DFT results

Q: What does HSE06 give for In incorporated on the Sn sublattice (InSn) (site 1 of 2) in Pb₂Sn₄S₃Se₃ (space group P2/m) (on 1 of 8 sublattice sites)?
A: The calculated widest gap near the Fermi level is 0.701 eV and the calculated gap between filled and empty levels is 0.000 eV.

Task: estimate the r2SCAN+SOC result for the (100) surface of LaRu2GeP (space group I4mm) (4.1 Å film).
Answer: work function 4.12 eV

Task: estimate the HSE06 result for a (101̄0)-oriented Pb₃CdS₂Se₂ surface (space group R3̄m) (film thickness 3.6 Å).
Answer: mean distance to the nearest neighbour 2.650 Å, distance between the film's outermost nuclei 3.923 Å and shortest distance between two atoms 2.377 Å

Q: What does PBEsol give for La₂RhAu₃Zn₄ (space group P4̄m2)?
A: The density of states within about 0.4 eV of the Fermi level is 0.596 states/eV per atom.

Task: estimate the SCAN+rVV10 result for a (111)-oriented L12 MgPt₃ surface (film thickness 4.5 Å) (remark: doubtful).
Answer: density of states within about 0.2 eV of the Fermi level 0.920 states/eV per atom

Task: estimate the PET-OMat-S (machine-learned potential) result for NiPd₃Au₃Al (space group C2/c).
Answer: bulk modulus 153 GPa

Q: What does MACE-MPA-0 (machine-learned potential) give for a (112̄0)-oriented TiV₂C₂ surface (space group R3̄m) (film thickness 7.3 Å)?
A: The surface energy is 2.91 J/m2.

Q: What does HSE06 give for Ba substituting for La in LaGe2TaO8 (space group I-4) (1 in 4)?
A: The net spin moment of the cell is 1 μB and the largest spin moment on one atom is 0.233 μB.

Task: estimate the LDA result for the (010) surface of SnGeBi2Se5 (space group Cm) (11.6 Å film) (remark: doubtful: it includes the strain energy of another functional's geometry).
Answer: surface energy 0.27 J/m2

Task: estimate the HSE06 result for a (110)-oriented Ba₂Ca₃Ag₂ surface (space group C2/m) (film thickness 4.2 Å) (remark: doubtful: it includes the strain energy of another functional's geometry).
Answer: surface energy 0.48 J/m2

Q: What does PBEsol give for Bi incorporated on the Pd sublattice (BiPd) in PdNiGe (space group P4/nmm) (on 1 of 8 sublattice sites)?
A: The density of states within about 0.4 eV of the Fermi level is 0.409 states/eV per atom.

Task: estimate the r2SCAN+D3(BJ) result for SiSTe (space group P2₁/c).
Answer: mean distance from Si to its 2 nearest neighbours 2.142 Å

Q: What does LDA+U+SOC give for Mn2NiO8 (space group P-3) (remark: doubtful)?
A: The hole mass (harmonic mean over directions) is 1.995 m_e.

Task: estimate the r2SCAN+rVV10 result for Hf₄S (space group P2/c).
Answer: calculated band gap 0.00 eV

Task: estimate the HSE06 result for a (112̄0)-oriented film of TiMoC (approx. thickness 8 Å, Hf instead of the outermost Ti).
Answer: work function 3.27 eV

Q: What does r2SCAN+D3(BJ) give for a (010)-oriented MgZn₆Ga₂ surface (space group Immm) (film thickness 3.7 Å)?
A: The density of states within about 0.2 eV of the Fermi level is 0.383 states/eV per atom.

Q: What does r2SCAN+SOC give for a neutral Sn vacancy defect (VSn) in Ba₅Ga₂Al₃Sn (space group P6̄m2) (44-atom supercell, elemental reference states) (remark: doubtful: it includes the strain energy of another functional's geometry)?
A: The formation energy is 2.38 eV.

Task: estimate the HSE06 result for a (100)-oriented Zn₂In₃ surface (space group P4/mbm) (film thickness 14.4 Å).
Answer: work function 4.07 eV

Q: What does r2SCAN+rVV10 give for Cd substituting for Ag (next to 8 Ag and 4 Ga) in Ag6GaSn (space group P4/mmm) (1 in 24) (remark: doubtful: it includes the strain energy of another functional's geometry)?
A: The substitution energy is -0.07 eV.

Task: estimate the r2SCAN+SOC result for a (112̄0)-oriented Ti₄RuAlN₂ surface (space group P6̄m2) (film thickness 5.9 Å) (remark: doubtful: it includes the strain energy of another functional's geometry).
Answer: surface energy 2.42 J/m2

Q: What does r2SCAN+D3(BJ) give for V substituting for Ta in TaZn2Al5 (space group C2/m) (1 in 4) (remark: doubtful: it includes the strain energy of another functional's geometry)?
A: The substitution energy is 0.19 eV.

Task: estimate the PBEsol result for the (010) surface of MgY3Pd2CuAl2 (space group Amm2) (18.5 Å film).
Answer: density of states within about 0.2 eV of the Fermi level 0.679 states/eV per atom

Task: estimate the PBEsol result for a (010)-oriented Ga₄AlAsSb₄ surface (space group Cm) (film thickness 4.3 Å).
Answer: surface energy 0.48 J/m2

Q: What does vdW-DF-cx give for the (010) surface of Rh5Sn (space group C2/m) (3.9 Å film)?
A: The work function is 5.11 eV.

Q: What does r2SCAN+rVV10 give for HfZrNbVN₄ (space group P1) (remark: doubtful: it includes the strain energy of another functional's geometry)?
A: The formation energy is -1.62 eV/atom.

Task: estimate the optPBE-vdW result for the (001) surface of TaPd2 (space group I4/mmm) (16.7 Å film).
Answer: surface energy 2.03 J/m2

Task: estimate the HSE06 result for the (110) surface of Au2Zn2Al (space group Cmc21) (12.5 Å film) (remark: doubtful: the cells may differ in a second way, such as a distortion that only some of them made, so their differences needn't come from the stated change).
Answer: work function 4.42 eV

Q: What does PBEsol give for Rh₃NiAl₆ (space group P3m1)?
A: The volume is 14.8 Å³/atom.

Task: estimate the PBE0 result for SrAg6F8 (space group R-3).
Answer: calculated widest gap near the Fermi level 3.028 eV and calculated gap between filled and empty levels 3.028 eV

Task: estimate the PET-OMat-S (machine-learned potential) result for a neutral H vacancy in RbAlSbH (space group R3m) (32-atom cell, from the pure elements).
Answer: formation energy 1.05 eV

Task: estimate the r²SCAN result for a (100)-oriented SrMgZnGa₂ surface (space group I4̄m2) (film thickness 6.5 Å).
Answer: work function 3.55 eV

Task: estimate the HSE06 result for calcium monoaluminate (CaAl₂O₄) (space group P2₁/m).
Answer: lattice constant a 5.548 Å, lattice constant b 3.767 Å, lattice constant c 7.044 Å and β of the conventional cell 101.4 °
When it is measured, a = 5.556, b = 3.763, c = 7.056 Å (on the paper's own axes).